| formula | space group | case | functional | remark | theoretical band gap [eV] | experimental value |
|---|---|---|---|---|---|---|
| AgSc<sub>4</sub>AlSe<sub>8</sub> | No. 111 | - | HSE | - | 2.57 | - |
| Fr<sub>2</sub>ZrH<sub>6</sub> | No. 164 | - | HSE | - | 2.79 | - |
| MgHg<sub>2</sub>Zn<sub>3</sub>Te<sub>6</sub> | No. 25 | at 4 GPa | DSH+SOC | - | 1.70 | - |
| Pb<sub>2</sub>CdSSe<sub>2</sub> | No. 107 | - | HSE | - | 0.46 | - |
| PNO<sub>2</sub>F<sub>6</sub> | No. 12 | at 1 GPa | DD-PBE0 | - | 9.81 | - |
| Sc3Ir2Mg3 | P-62m | - | DFT-LDA | - | 0.00 | - |
| C<sub>9</sub>H<sub>4</sub>Cl<sub>3</sub>IO | No. 2 | - | r²SCAN+D3(BJ)-ATM | - | 3.62 | - |
| ordered GeSe<sub>0.8</sub>Te<sub>0.2</sub> | No. 139 | - | HSE | - | 0.17 | - |
| NbW<sub>2</sub>MoS<sub>8</sub> | No. 156 | -2.4% uniaxial strain along [1-100] | HSE | - | 0.00 | - |
| COS | R3m | at 2 GPa | HSEsol | - | 5.70 | - |
| HfSSe | No. 12 | at 3 GPa | B1WC | - | 1.10 | - |
| HgCdSTe | R3m | +2% biaxial strain in the (0001) plane, other dimensions held | HSE | - | 0.00 | - |
| B20 RuGe | - | +0.75% uniaxial strain along [001] | r²SCAN0 | doubtful | 1.37 | unstrained RuGe (B20 cubic, P213): band gap = 0.15 eV (ceramic, electrical resistivity) |
| Zr6CrSb2 | P-62m | -1.5% uniaxial strain along [1-100] | HISS | - | 0.00 | - |
| A15 V<sub>3</sub>Si | - | -1% uniaxial strain along [110] | GGA-PBEsol | - | 0.00 | unstrained V3Si (Pm-3n): band gap = 0 eV (a metal, no gap) |
| KSeO<sub>4</sub> | No. 2 | +2.25% uniaxial strain along [100] | vdW-DF2 | - | 3.39 | - |
| Ag<sub>2</sub>NiAu | No. 123 | at 3 GPa | HISS+SOC | - | 0.00 | - |
| LaH<sub>2</sub>Br | No. 166 | - | HSE06+D3(BJ) | - | 3.18 | - |
| V<sub>4</sub>Al | No. 69 | on the lattice of Nb4Al | GGA-PBEsol | - | 0.00 | - |
| InAs | Pa-3 | - | PBE0 | - | 0.67 | InAs (zinc blende, F-43m): band gap = 0.42 eV |
| LaY<sub>2</sub>RhPd<sub>2</sub>Al<sub>3</sub> | No. 38 | +3% uniaxial strain along [001] | GGA-PBEsol | - | 0.00 | - |
| Cd<sub>6</sub>HgS<sub>7</sub> | No. 160 | - | HSE | - | 1.60 | - |
| HfCoGa<sub>2</sub> | No. 63 | +1% biaxial strain in the (100) plane | HSE | - | 0.00 | - |
| NbIrAgAl | No. 131 | - | HSE | - | 0.00 | - |
| WC-type RuB | - | at 4.5 GPa | HSE | - | 0.00 | - |
| Xe | No. 229 | at 1 GPa | LMBJ | - | 8.59 | Xe (Fm-3m) at ambient pressure: band gap = 9.3 eV (exciton series limit in absorption and reflection) |
| LiAgCrO<sub>4</sub> | No. 82 | +1.2% uniaxial strain along [001] | DFT-LDA | - | 1.55 | - |
| Te<sub>2</sub>Se | No. 160 | +1.2% biaxial strain in the (0001) plane | HSE06+D3 | - | 0.66 | - |
| COSe | No. 160 | on the lattice of COS | HSE06+D3 | - | 5.08 | - |
| Y<sub>3</sub>GaSe<sub>2</sub> | No. 71 | - | OFR2 | - | 0.00 | - |
| Mn2FeCo | Amm2 | +0.5% biaxial strain in the (001) plane | r²SCAN | - | 0.00 | - |
| Ru<sub>5</sub>Sn<sub>2</sub>Si | No. 139 | - | BEEF-vdW | - | 0.00 | - |